First-principles data

crystal	space group	case	functional	remark	ω_max(Γ) [1/cm]	expt.
WNb3	P4/mmm, No. 123	+0.8% isotropic strain within the (100) plane	PBEsol	without LO-TO splitting	242	-
Be2CuH6	C222, No. 21	-	PET-MAD-S 1.6 (machine-learned potential)	without LO-TO splitting	2217	-
Pb6MgZnSe8	P2/m	-	GFN1-xTB (tight binding)	without LO-TO splitting	193	-
Li3In	Pm-3m, No. 221	-	PBE	without LO-TO splitting	356	-
Mo2Ga	P63/mmc	-	PBE	without LO-TO splitting	272	-
wurtzite InP	P6_3mc, No. 186	-	PET-OMat-S+D3(BJ) (machine-learned potential)	without LO-TO splitting	327	InP (zinc blende, F-43m): highest zone-centre phonon 302 cm⁻¹ (confocal micro-Raman)
InGaAsSb	Pmm2, No. 25	+2.4% biaxial strain parallel to (001), zero out-of-plane strain	PET-MAD-S 1.6 (machine-learned potential)	without LO-TO splitting	213	-
fluorite-type Al2Cu	Fm-3m, No. 225	pressurized to 5 GPa	PBEsol	without LO-TO splitting	312	-